Calculations on Ru8CuAl7 (space group I4/mmm) (+1.5% biaxial strain in the (001) plane) with PBEsol yield a cell volume per atom of 13.3 Å^3/atom. Calculations on hcp Ta (space group P63/mmc) with MS2 yield a DOS within ~0.2 eV of EF of 1.277 states/eV per atom. With PBE, we obtain for tetragonal Ni2SrAs2 (space group P4/nmm) (using the SrPt2As2 cell parameters) a calculated band gap Eg of 0.00 eV. Measurements on unstrained Ni2SrAs2 (I4/mmm) find a band gap of 0 eV (a metal, no gap). With PET-OMat-S (machine-learned potential), we obtain for cristobalite-like BPO4 a cell volume per atom of 11.0 Å^3/atom. In the lab, BPO4 (I-4) shows a volume of 10.38 Å³/atom (diffraction). With r2SCAN, we obtain for orthorhombic Al3As2Sb (space group Imm2) an effective mass of electrons of 0.34 m_0. Calculations on cubic CoFe7 (space group Im-3m) (under biaxial strain of +2% in the (001) plane, other dimensions fixed) with r2SCAN yield a mean nearest-neighbour (NN) spacing of 2.500 angstrom, a minimum first-shell distance around Fe of 2.500 angstrom and a first-shell Fe bond distance (max.) of 2.500 angstrom. Calculations on orthorhombic SnZnS2 (space group Pmm2) with PW91 yield a ΔEf of -0.53 eV per atom. Calculations on a 2D sheet of PtZrS2Se2 (uniaxial strain εxx = +3%, x ∥ shortest lattice vector) with WC (remark: doubtful) yield a CBM depth below vacuum of 5.30 eV. Calculations on B2 ErZn (space group Pm-3m) (+1% uniaxial strain along [110]) with PBEsol yield a DOS within ~0.2 eV of EF of 2.369 states/eV per atom, a mean Fermi velocity ⟨vF⟩ of 1.234 10⁵ m/s, a spin polarization around the Fermi energy of -74.91 %, a maximum spin magnetic moment on a single atom of 2.435 μB, a strain energy of 0.585 meV atom⁻¹ and a σ (uniaxial, tension positive) of 0.943 GPa. Calculations on monoclinic PdPt2V (space group P21/m) with PBE yield a unit-cell edge length a of 4.824 angstrom, a lattice parameter b of 5.481 angstrom, a lattice constant c of 9.157 angstrom and an angle β between the conventional lattice vectors a and c of 100.9 °. With mBJ, we obtain for 15R-ZnS (+6.75% shear, axes [11-20] and [1-100]) an effective mass of electrons of 0.27 m_0. When unstrained ZnS (phase not stated) is measured, the electron mass is 0.28 m_e (300 K). Calculations on Th2CeO6 (space group Immm) (+1.6% uniaxial strain along [001]) with BLYP yield a calculated band gap Eg of 1.82 eV. Calculations on trigonal Sn3Si5C4Ge4 (space group P3m1) with r2SCAN yield a cell volume per atom of 17.7 Å^3/atom. With PBEsol, we obtain for orthorhombic V2Ti2Si3Ge (space group Pmm2) (+3% [001] uniaxial strain, lateral dimensions fixed) a mean nearest-neighbour (NN) spacing of 2.537 angstrom, a minimum first-shell distance around Ti of 2.581 angstrom and a first-shell Ti bond distance (max.) of 2.968 angstrom. With r2SCAN, we obtain for monoclinic K2As4S7 (space group C2/c) (using the K2Sb4S7 cell parameters) a mean nearest-neighbour (NN) spacing of 2.396 angstrom and an average first-shell bond length around the As site of 2.406 angstrom. Calculations on hexagonal Sn2Fe3La (space group P6/mmm) with PBE yield a DOS within ~0.2 eV of EF of 0.990 states/eV per atom, a spin polarization around the Fermi energy of -19.75 % and a maximum spin magnetic moment on a single atom of 2.335 μB.